According to r2SCAN meta-GGA, VS (space group Cmcm) (lattice fixed to that of VSe) has a net magnetic moment μ of 0.00 μB per atom. At the DFT (PBE) level, Ga$_4$CoMg (space group I4/mcm) shows a unit-cell parameter a of 6.249 angstrom and a cell length c of 10.34 angstrom. At the DFT (PBE) level, Sn$_2$AuCu$_2$Ag$_3$ (space group R3m) shows a density of states N(E) averaged over approximately E$_F$ ± 0.2 eV of 0.243 states/eV per atom. According to r2SCAN+rVV10, AlGaNAs (space group Cm) (Cm order with 56% unlike pairs) (remark: doubtful: it includes the strain energy of another functional's geometry) has a total energy with respect to the Cm configuration with 67% unlike-atom pairs of -25.23 meV atom⁻¹. At the PET-OMAD-S (machine-learned potential) level, ordered Sn$_{0.5}$Ge$_{0.5}$N (space group Ima2) shows an E$_f$ of -0.03 eV per atom. According to DFT (PBEsol), NiPd$_2$PtSi$_4$ (space group Pm) (+2% strain along [100], no Poisson relaxation) has a density of states N(E) averaged over approximately E$_F$ ± 0.2 eV of 0.285 states/eV per atom, a strain-induced change in total energy of 4.690 meV atom⁻¹ and a stress along the uniaxial loading direction (positive for tension) of 5.096 GPa. According to PET-MAD-S 1.6 (machine-learned potential), TaSi (space group Cmmm) has a B$_0$ of 169 GPa. According to DFT (PBE), a two-dimensional crystal of In$_2$Te$_2$S has a nearest-neighbor distance averaged over all atoms of 2.877 angstrom, a thickness between the outermost atoms of 6.663 angstrom, a unit-cell parameter a of 4.100 angstrom and a mean distance d$_{avg}$ of the 6 nearest atoms from the In site of 2.895 angstrom. According to GFN1-xTB (tight binding), SnGe (space group R-3m) has an elastic stiffness coefficient c$_{44}$ of 19.03 GPa. At the DFT (PBEsol) level, Sc3AlN (space group Pm-3m) (remark: doubtful: it includes the strain energy of another functional's geometry) shows an E$_f$ of -1.26 eV per atom. According to GFN1-xTB (tight binding), GeSi2 (space group Cm) (+1.5% uniaxial strain along [001]) has an average volume per atom of 22.9 Å³/atom. According to r2SCAN meta-GGA, B2 PdMg has an average volume per atom of 15.7 Å³/atom. When it is measured, the volume is 15.78 Å³/atom (diffraction).